- La2SbAs (space group R-3m), compare: mixture: RPBE volume V from the Hammer–Hansen–Nørskov functional (RPBE) 33.19 Å³ per atom, RPBE formation energy -1.396 eV/atom
- triclinic K₂GdCuMo₂O₁₀ (space group P1̄), compare: mixture: RPBE volume V from the Hammer–Hansen–Nørskov functional (RPBE) 17.62 Å³ per atom, RPBE formation energy -1.965 eV/atom, maximum local magnetic moment (RPBE) 6.82 μB
- C15 YCo₂, compare: mixture: RPBE volume V from the Hammer–Hansen–Nørskov functional (RPBE) 15.94 Å³ per atom, RPBE formation energy -0.169 eV/atom, maximum local magnetic moment (RPBE) 1.26 μB [measured: volume = 15.65 Å³/atom (diffraction)]
- tetragonal zirconium copper antimonide Zr₂CuSb₃ (space group P4̄m2), compare: mixture: RPBE volume V from the Hammer–Hansen–Nørskov functional (RPBE) 22.84 Å³ per atom, RPBE formation energy -0.448 eV/atom [measured: volume = 22.51 Å³/atom (diffraction)]